compound & space group & system & theory & remark & result & measured \\
\hline
orthorhombic cesium yttrium cadmium selenide (CsYCdSe$_3$) & Cmcm & - & rev-vdW-DF2 & - & calculated min. direct gap 2.02 eV & optical gap = 2.54 eV (for light along the 11.1 Å axis, at an unstated temperature, by optical absorption, on a single crystal) \\
cubic neodymium boride (NdB$_6$) & Pm$\bar{3}$m & - & PBE & - & formation energy from the elements -0.47 eV per atom & formation enthalpy = -327 kJ/mol, or -0.484 eV per atom (at 298 K) \\
Sc5Si3 & P63/mcm & - & HSE06 & - & cell parameter a 7.862 Å; lattice constant c 5.827 Å & a = 7.861, c = 5.812 Å (Mn5Si3 type) \\
MnSO4 & Cmcm & - & r2SCAN+D4 & - & formation energy from the elements -1.77 eV per atom & formation enthalpy = -254.6 kcal/mol (298 K, evaluated from literature data) \\
Rh2O3 & R-3c & - & r2SCAN & - & atomic volume 10.6 Å3/atom & - \\
cubic CdTe & - & - & r2SCAN & - & cell parameter a 6.561 Å & a = 6.44 Å (zincblende (B3)) \\
zircon ErVO$_4$ & - & - & PBE+U & - & cell parameter a 7.133 Å; lattice constant c 6.282 Å & a = 7.1, c = 6.279 Å (zircon) \\
monazite-type PbCrO$_4$ & - & - & r2SCAN+rVV10 & - & cell parameter a 6.760 Å; cell parameter along the b axis 7.371 Å; lattice constant c 8.688 Å; crystallographic angle β 127.53 degrees & b = 7.438 Å (single crystal, single-crystal X-ray diffraction, on the paper's own axes) \\
orthorhombic NiSi & Pnma & - & revPBE & - & C33 221 GPa; C44 102 GPa; C66 122 GPa & - \\
orthorhombic FeSiO$_3$ & Pbca & - & r2SCAN & in its own antiferromagnetic order & magnetic moment 0.00 Bohr magnetons per atom & - \\
cubic LiI & - & - & BLYP & of the electrons alone, at long wavelengths & refractive index 1.95; linear birefringence 0.000 & refractive index = 1.955 (NaCl type, at 589 nm, 291 K) \\
orthorhombic ZnGeN$_2$ & - & based on the r2SCAN crystal structure & HISS & - & calculated min. direct gap 4.11 eV & band gap = 3.3 eV (approximate value) \\